First-principles data

With PBEsol, we obtain for Ga4CdSb4Se (space group R3m) (biaxially strained by -0.8% in the (0001) plane) a volume of 28.2 Å³ per atom.
With GAM, we obtain for YZrGe (space group P4/nmm) a volume of 23.5 Å³ per atom.
Calculations on AgHfGe2 (space group P4/nmm) with HSE03 yield a volume of 17.8 Å³ per atom.
Calculations on LuCsCl2Br2 (space group R3m) (at a pressure of 2 GPa) with r2SCAN yield a volume of 31.5 Å³ per atom.
With MACE-MPA-0 (machine-learned potential), we obtain for InVHf2 (space group P4/mmm) (biaxially strained by +0.5% in the (001) plane) a volume of 19.9 Å³ per atom.
When unstrained CeSi (Pnma) is measured, the volume is 24.42 Å³/atom (diffraction). With PBEsol, we obtain for CeSi (cerium monosilicide) (space group Pnma) ([010] axis strained uniaxially by +0.8%) a volume of 22.3 Å³ per atom.
In the lab, Rh2CuS4 (Fd-3m) shows a volume of 16.76 Å³/atom (diffraction). With MACE-MPA-0 (machine-learned potential), we obtain for thiospinel Rh2CuS4 a volume of 17.3 Å³ per atom.
Calculations on GaIn2Sb3 (space group C2/m) (chemically ordered, C2/m) with PET-MAD-S 1.6 (machine-learned potential) yield a volume of 26.5 Å³ per atom.